brannerite-type zinc metavanadate by r2SCAN meta-GGA -> pressure coefficient of the highest zone-center phonon frequency -12.38 cm⁻¹ per GPa, −∂ln ω/∂ln V of the highest-frequency phonon at Γ -0.39, pressure coefficient of the highest-frequency Raman mode -12.38 cm⁻¹ per GPa, bulk modulus K under hydrostatic loading 30 GPa, frequency of the highest optical mode at q = 0 neglecting LO–TO splitting 950 cm⁻¹ [experiment: highest zone-centre phonon 914 cm⁻¹ (powder, Raman)]
NbW3 (Fm-3m) by r2SCAN meta-GGA -> pressure coefficient of the highest zone-center phonon frequency 1.30 cm⁻¹ per GPa, −∂ln ω/∂ln V of the highest-frequency phonon at Γ 1.47, pressure coefficient of the highest-frequency Raman mode 1.03 cm⁻¹ per GPa, γ_min for Γ-point modes with ω > 50 cm⁻¹ 1.47, bulk modulus K under hydrostatic loading 281 GPa, frequency of the highest optical mode at q = 0 neglecting LO–TO splitting 250 cm⁻¹
In2Si2O7 (C2/m) by r2SCAN meta-GGA -> pressure coefficient of the highest zone-center phonon frequency 5.39 cm⁻¹ per GPa, −∂ln ω/∂ln V of the highest-frequency phonon at Γ 0.79, pressure shift rate dν/dP of the highest-wavenumber Raman band 6.97 cm⁻¹ per GPa, γ_min for Γ-point modes with ω > 50 cm⁻¹ -2.91, bulk modulus K under hydrostatic loading 168 GPa, frequency of the highest optical mode at q = 0 neglecting LO–TO splitting 1153 cm⁻¹ [experiment: highest zone-centre phonon 1175 cm⁻¹ (infrared spectroscopy)]
La4O2N2Se (R3m) by r2SCAN meta-GGA -> pressure coefficient of the highest zone-center phonon frequency 3.56 cm⁻¹ per GPa, −∂ln ω/∂ln V of the highest-frequency phonon at Γ 0.80, pressure coefficient of the highest-frequency Raman mode 3.56 cm⁻¹ per GPa, γ_min for Γ-point modes with ω > 50 cm⁻¹ 0.74, bulk modulus K under hydrostatic loading 105 GPa, frequency of the highest optical mode at q = 0 neglecting LO–TO splitting 469 cm⁻¹
Ca3Y5P4 (R-3m) by r2SCAN meta-GGA -> pressure coefficient of the highest zone-center phonon frequency 5.71 cm⁻¹ per GPa, −∂ln ω/∂ln V of the highest-frequency phonon at Γ 0.78, pressure coefficient of the highest-frequency Raman mode 5.71 cm⁻¹ per GPa, γ_min for Γ-point modes with ω > 50 cm⁻¹ 0.76, bulk modulus K under hydrostatic loading 44 GPa
SrCuAs (P63/mmc) by r2SCAN meta-GGA -> pressure coefficient of the highest zone-center phonon frequency 6.48 cm⁻¹ per GPa, −∂ln ω/∂ln V of the highest-frequency phonon at Γ 2.03, pressure coefficient of the highest-frequency Raman mode 6.48 cm⁻¹ per GPa, γ_min for Γ-point modes with ω > 50 cm⁻¹ 0.04, bulk modulus K under hydrostatic loading 62 GPa, frequency of the highest optical mode at q = 0 neglecting LO–TO splitting 199 cm⁻¹
Zr2Ru3Sb2 (R3m) by r2SCAN meta-GGA -> pressure coefficient of the highest zone-center phonon frequency 1.76 cm⁻¹ per GPa, −∂ln ω/∂ln V of the highest-frequency phonon at Γ 1.43, pressure coefficient of the highest-frequency Raman mode 1.76 cm⁻¹ per GPa, γ_min for Γ-point modes with ω > 50 cm⁻¹ 1.31, bulk modulus K under hydrostatic loading 180 GPa, frequency of the highest optical mode at q = 0 neglecting LO–TO splitting 222 cm⁻¹